Computed values

compound	symmetry	system	functional	remark	result	experimental value
CdHfO3	R3c	-	HSE	-	frequency of the highest optical mode at Γ in the computed cell 774.6 cm^-1	-
AuCrO2	Cmcm	-	SOGGA	-	frequency of the highest optical mode at Γ in the computed cell 647.2 cm^-1; largest single-site spin moment (m_max) 2.652 μ_B	-
Ba4NiPt	P2/m	-	r²SCAN	-	volume per atom 44.8 Å3/atom	-
ZrMoSe2Te2	P2/m, #10	-	r2SCAN+rVV10	-	mean distance between the molybdenum site and the 6 closest atoms 2.725 angstrom	-
BaV2F6	P-31m, #162	-	r2SCAN+D3(BJ)-ATM	not the ground state	magnetic moment per atom 0.67 Bohr magnetons per atom	-
Ir5Co3	P4/mmm	-	SevenNet-l3i5 (machine-learned potential)	without LO-TO splitting	highest Γ-point phonon frequency 291 cm^-1	-
MgZn5S2Te4	P3m1	at 6 GPa	r²SCAN	-	lattice parameter a 4.048 angstrom; unit-cell parameter c 20.16 angstrom; calculated density 5.371 g/cm^3; average nearest-neighbor distance ⟨dNN⟩ 2.443 angstrom; mean distance between the zinc site and the 4 closest atoms 2.487 angstrom	-
SrAuCuGe2	I-4m2	-	r²SCAN	-	near-Fermi-level density of states (DOS, window half-width ≈ 0.2 eV) 0.303 states/eV per atom; direction-averaged Drude plasma frequency 5.686 eV; ab-plane unscreened plasma frequency 5.105 eV; bare c-axis plasma frequency ωp,c 6.699 eV; ⟨ρλ⟩ (orientational average) 14.06 10⁻¹⁶ Ω m²; ρ0λ within the basal plane 16.61 10⁻¹⁶ Ω m²	-
ScPd2InGa2	P-3m1, #164	-	r²SCAN	-	E_form -0.65 eV/atom	-
HgAlSCl	P3m1, #156	-	HSE06+D3	-	lowest ω_opt(Γ) (< 0 if imaginary) 17.06 cm^-1	-
Sn7C	Amm2, #38	-	SG4	-	near-Fermi-level density of states (DOS, window half-width ≈ 0.2 eV) 0.302 states/eV per atom	-
NiAs-type MgSe	P63/mmc	-	PBE0	-	calculated lowest direct band-gap energy E_dir 4.095 eV	MgSe (zinc blende, F-43m): band gap 4.05 eV (300 K)
CuAu-ordered Al0.5Ga0.5N	-	-	HSE	-	calculated VBM–CBM gap 4.18 eV	-
Mg3ZnSi4O12	C2	-	r2SCAN+D3(BJ)-ATM	doubtful: it includes the strain energy of another functional's geometry	E_form -2.88 eV/atom	-
MoNi5	P4/mmm	-	PET-OMat-S (machine-learned potential)	-	frequency of the highest optical mode at Γ in the computed cell 276.9 cm^-1	-
AgCu2In	Ama2, #40	-	GGA-PBEsol	-	E_form 0.03 eV/atom	-
ordered Sc0.5In0.5N	R3m, #160	under uniaxial strain of +1.5% in the [0001] direction	GGA-PBEsol	-	calculated VBM–CBM gap 1.22 eV	-
MnGaGe	P4/nmm, #129	under uniaxial strain of -2.4% in the [100] direction	r²SCAN	-	unit-cell parameter c 5.910 angstrom; calculated density 7.017 g/cm^3; average nearest-neighbor distance ⟨dNN⟩ 2.513 angstrom; minimum first-shell coordination distance d_min of Ga 2.483 angstrom; d_max from Ga to its first coordination shell 2.813 angstrom; average lateral strain 0.360 %	unstrained MnGaGe (P4/nmm): a = 3.966, c = 5.885 Å
Cu2GaBTe4	I-4, #82	ε = +1% along [100], all other strain components zero	B3PW91	-	calculated VBM–CBM gap 1.96 eV	-
LaBi2O4Br	P4/mmm, #123	under uniaxial strain of -0.8% in the [100] direction	r²SCAN	without LO-TO splitting	highest Γ-point phonon frequency 513 cm^-1	-
hexagonal barium bromide	P-62m, #189	under uniaxial strain of -3% in the [1-100] direction	GGA-PBEsol	-	calculated lowest direct band-gap energy E_dir 3.715 eV	-
BaPb3Sb2O	I4mm	-	r²SCAN	-	harmonic mean of the directional hole effective masses 0.188 mₑ; frequency of the highest optical mode at Γ in the computed cell 268.4 cm^-1	-
ZrTiZn	P4/nmm, #129	-	GGA-PBEsol	-	elastic constant C33 140.6 GPa; elastic constant C44 68.27 GPa; direction-averaged Drude plasma frequency 3.761 eV; ab-plane unscreened plasma frequency 4.231 eV; bare c-axis plasma frequency ωp,c 2.575 eV; ⟨ρλ⟩ (orientational average) 10.78 10⁻¹⁶ Ω m²	-
Cu2ZnSiS2Se2	Fmm2, #42	-	GGA-PBEsol	-	E_form -0.48 eV/atom	-